With GGA-PBEsol, we obtain for MoSe2 (P-6m2) (at 1 GPa) a reciprocal of the direction-averaged inverse hole effective mass of 1.109 m0. Experimentally, MoSe2 (phase not stated) has a hole mass of 0.67 m_e (monolayer, spin-resolved, lighter of two spin-split valence bands). Calculations on ZnMg3CsPAs2 (Pmm2) with GAM yield an enthalpy of formation of -0.15 eV per atom. Calculations on rutile VO2 (spins 90° spiral) with WC yield a theoretical bandgap energy of 0.00 eV. As measured, VO2 (phase not stated) has a band gap of 0.61 eV (semiconducting phase, from analysis of transport data, electrical measurements). Calculations on Gd2CN2O2 (P-3m1) (on the lattice of Ho2CN2O2) with r²SCAN yield a largest local spin magnetic moment μ_spin of 6.828 μ_B. Calculations on Mn2Mg2S3Se (Cm) (+2% uniaxial strain along [001]) with TASK yield a largest local spin magnetic moment μ_spin of 4.511 μ_B. Calculations on anti-Ruddlesden–Popper Ca4As2O (I4/mmm) with GGA-PBEsol yield an electron effective mass of 0.26 m0. With HSE06, we obtain for InAgTe2 (Amm2) (remark: doubtful: it includes the strain energy of another functional's geometry) an enthalpy of formation of -0.34 eV per atom. Measurements on InAgTe2 (I-42d) find a formation enthalpy of -115.1 kJ/mol (powder, 298 K, solid-state EMF at 420-489 K). Calculations on Pt3Ge (P63/mmc) (on the lattice of Ni3Ge) with r²SCAN yield a D(E) averaged from about 0.2 eV below to about 0.2 eV above E_F of 0.420 states/eV per atom.